O40 Pd8 Se15 Si1 (P1) was studied in HSE06+D3, where its calculated band gap equals 2.7 eV. Within r2SCAN, Ag2 Ba1 Mg5 (Immm) is found to have a shear modulus of 16 GPa and a Young's modulus of 42 GPa. Within r2SCAN+rVV10, In2 Ni1 Se4 (P-3m1) is found to have an energy of formation of -0.6 eV per atom. Within r2SCAN+rVV10, O4 Se3 Sm4 (Amm2) is found to have a mean electron mass of 0.24 electron masses. Within r2SCAN+rVV10, Ag2 Hg1 S2 Sn1 Te2 (P1) is found to have a net moment of 0.0 μB per atom. The (1-10) surface of Ni5(PO4)4 (P-1) was studied in r2SCAN, where its work function equals 7.3 eV. Within the study of a defect (r2SCAN, against HSE06's band edges), the magnesium interstitial in kyanite (Al2SiO5) is found to have a defect's formation energy in mid-gap, under the growth that favours it of 2.32 eV and an interstitial's formation energy in mid-gap, from its element of 0.63 eV. Within r2SCAN+rVV10, the (100) surface plane of Ca1 Mg1 Si1 (Pnma) is found to have a surface energy of 1.0 J/m². The (011) surface plane of Ca2 Ga3 Si1 (Pmm2) was studied in r2SCAN, where its surface energy equals 1.0 J/m². cubic pyrochlore Y2Ge2O7 was studied in a search for hops corrected in HSE06 (with a learned potential, which alone relaxed some or all structures), where its migration barrier for interstitial Cu along the easiest path, by HSE06 equals 1.962 eV. Measurements on Rh1 Si1 Ta1 (Pnma) find a volume of 14.51 Å³/atom (diffraction). Rh1 Si1 Ta1 (Pnma) was studied in r2SCAN, where its volume equals 14 Å³ per atom. Ag1 B8 C31 Cu8 N32 (Cm) was studied in r2SCAN (remark: the magnetic order is undecided), where its net moment equals 0.0 μB per atom. Within r2SCAN+rVV10, Ce1 Ru1 Sn1 (C2/m) is found to have a bulk modulus of 93 GPa. Within r2SCAN, Hf3 N4 Sc2 (C2/m) is found to have an energy of formation of -1.8 eV per atom. Hf2 O7 Sm2 (Fd-3m) was studied in r2SCAN, where its bulk modulus equals 184 GPa. The (001) surface plane of Cd2 O1 Zr4 (C2/m) was studied in r2SCAN, where its surface energy equals 1.4 J/m².